Computed values

GLLB-SC gives orthorhombic GeSi$_5$ [#36] a computed band gap of 0.82 eV.

DFT-HSE06 gives orthorhombic CaZr$_2$TeO$_8$ [#65] ((001) in-plane biaxial strain of -1.5%) a lowest optical phonon at the zone centre (negative if imaginary) of 90.82 cm⁻¹.

DFT-r2SCAN predicts that monoclinic La$_3$YPd$_4$O$_{10}$ [#6] has a density of 7.368 g/cm³, a mean distance to the nearest neighbour of 2.119 Å, a lattice constant a of 6.619 Å, a lattice constant b of 5.591 Å, a lattice constant c of 6.646 Å and a β of the conventional cell of 90.29 °.

DFT-r2SCAN predicts that rhombohedral PbZn$_4$Se$_2$Te$_3$ [#160] has a computed smallest direct gap of 0.928 eV.

HISS gives paramontroseite VO2 [Pnma] (+3.6% shear strain between [001] and [100]) (remark: doubtful) a computed band gap of 2.35 eV. In the lab, unstrained VO2 (P21/c) shows a band gap of 0.6 eV (298 K).

OFR2 gives 1T-PdSe$_2$ (+2% axial strain in the [0001] direction) a density of states within about 0.2 eV of the Fermi level of 0.403 states/eV per atom, a mean Fermi velocity of 5.103 10⁵ m/s, an energy relative to the unstrained cell of 0.848 meV/atom and a uniaxial stress, positive in tension of 0.855 GPa.

DFT-PBEsol gives tetragonal Hf$_3$TiCN$_3$ [#123] a lowest optical phonon at the zone centre (negative if imaginary) of 105.0 cm⁻¹, a resistivity from phonons at 300 K (in the basal plane) of 13.21 μΩ cm, a resistivity from phonons at 300 K (along c) of 24.14 μΩ cm, an electron-phonon coupling constant λ of 0.621 and an electrons' mean free path at 300 K of 5.759 nm.

r²SCAN+rVV10 predicts that FeC4O4 [Ibam] has a lowest optical phonon at the zone centre (negative if imaginary) of 58.45 cm⁻¹.

r²SCAN-L predicts that trigonal SrCaSi$_4$ [#164] has a volume of 22.3 Å³ per atom.

DFT-HSE06 predicts that orthorhombic AgTlSe [#62] ((010) in-plane biaxial strain of -2.4%) has a lattice constant a of 8.259 Å, a lattice constant b of 4.790 Å, a lattice constant c of 7.441 Å, a density of 8.829 g/cm³, a mean distance to the nearest neighbour of 2.860 Å and a shortest distance from Ag to its first shell of neighbours of 2.660 Å. As measured, AgTlSe (Pnma) has a = 7.476, b = 4.638, c = 8.69 Å (on the paper's own axes). As measured, unstrained AgTlSe (TiNiSi type, Pnma) has a density of 8.93 g/cm³ (X-ray diffraction).

r²SCAN+D3(BJ)-ATM+SOC predicts that trigonal Be$_5$CdTe$_6$ [#157] has a volume of 24.1 Å³ per atom.

MS1 predicts that orthorhombic Zn$_2$Al$_2$O$_5$ [#46] has a computed band gap of 2.58 eV.